Pt8B3C [P422], on the lattice of Fe8B3C
functional: r²SCAN
density of states N(E) averaged over approximately EF ± 0.4 eV: 0.341 states/eV per atom

LiSrSb [P-6m2]
functional: SevenNet-l3i5 (machine-learned potential)
incompressibility: 33 GPa

IrB [P63/mmc]
functional: rev-vdW-DF2
density of states N(E) averaged over approximately EF ± 0.2 eV: 0.149 states/eV per atom

MgNbPt₂ [Cmmm, no. 65]
functional: r²SCAN
mass density: 13.31 g/cm^3
mean NN distance: 2.779 Å
average distance from Nb to its 12 nearest neighbors: 2.836 Å

Y₄N₃ [Pm3̄m, no. 221]
functional: r²SCAN
bulk resistivity at room temperature: 39 μΩ cm

YZr₂N₃ [P3̄m1, no. 164]
functional: HSE06
calculated band gap: 0.0 eV

CuPtAgAl [F-43m]
functional: r²SCAN
density of states N(E) averaged over approximately EF ± 0.2 eV: 0.294 states/eV per atom
average vF: 11.43 10⁵ m/s

CaCu2Si [P63/mmc]
functional: r²SCAN+SOC
E_form: -0.3 eV/atom

Pt2Si [I4/mmm]
functional: PBEsol
remark: without LO-TO splitting
highest Γ-point phonon frequency: 341 cm⁻¹

CaCu₄Tl [F4̄3m, no. 216]
functional: r²SCAN
E_form: -0.1 eV/atom

HfNi₂P₂ [I4/mmm, no. 139]
functional: MACE-MPA-0 (machine-learned potential)
E_form: -0.8 eV/atom

CsBrF₂ [Pnnm, no. 58]
functional: PBEsol
E_form: -1.9 eV/atom

TaNb₅C₃ [Cm, no. 8]
functional: PBEsol
density of states N(E) averaged over approximately EF ± 0.4 eV: 0.472 states/eV per atom
Voigt–Reuss–Hill shear modulus: 133.4 GPa
E_VRH: 342.1 GPa
highest zone-center phonon frequency of the computed cell: 675.5 cm⁻¹
mixing energy relative to Nb₂C and Ta₂C in the P3̄1m structure: -1.399 meV/atom
Voigt-Reuss-Hill Poisson ratio ν_VRH: 0.282

SrCaAg₂P₂ [P3̄m1, no. 164]
functional: HSE06
calculated band gap: 0.9 eV

MgSc₂HfO₆ [R3̄, no. 148]
functional: PBEsol
calculated band gap: 4.7 eV

LiNbSe₃ [R3c, no. 161]
functional: HSE06
calculated band gap: 1.2 eV

In₆Bi₃Te₂Se [C2/m, no. 12]
functional: PBEsol
density of states N(E) averaged over approximately EF ± 0.4 eV: 0.406 states/eV per atom
highest zone-center phonon frequency of the computed cell: 129.2 cm⁻¹

BaPt₂Cu₃ [P6/mmm, no. 191]
functional: HSE06
calculated band gap: 0.0 eV

Ba₃Sr₄O₇ [Immm, no. 71], -1.2% [001] uniaxial strain
functional: rigid-ion Morse (force field)
volume: 19 Å³ per atom

V₄MoAl [P4/mmm, no. 123]
functional: PET-MAD-S 1.6 (machine-learned potential)
Voigt–Reuss–Hill shear modulus: 55.24 GPa
E_VRH: 148.0 GPa
elastic stiffness constant C11: 223.9 GPa
elastic stiffness constant C12: 123.1 GPa
elastic stiffness constant C13: 118.0 GPa
elastic stiffness constant C33: 218.8 GPa

2H-SnS2 [P-3m1]
functional: PET-MAD-S 1.6+D3(BJ) (machine-learned potential)
volume: 23 Å³ per atom

Hf2TaSi6 [C222]
functional: SevenNet-0 (machine-learned potential)
lowest q = 0 optical phonon frequency ν_opt (minus sign if imaginary): 78.32 cm⁻¹

WMoS4 [Amm2]
functional: HSE12s+SOC
calculated band gap: 1.4 eV
expt.: WMoS4 (alloy, P63/mmc): band gap = 1.4 eV (photoluminescence at ambient conditions)

ZnO [F4̄3m, no. 216]
functional: PET-OMat-S (machine-learned potential)
mean κ_lat (T = 300 K): 54.44 W/(m·K)
direction-averaged lattice contribution to the thermal conductivity at 300 K with every element isotopically pure: 60.06 W/(m·K)
expt.: ZnO (P63mc): thermal conductivity = 60 W/(m K) (ceramic, 298 K, 0.5% porosity)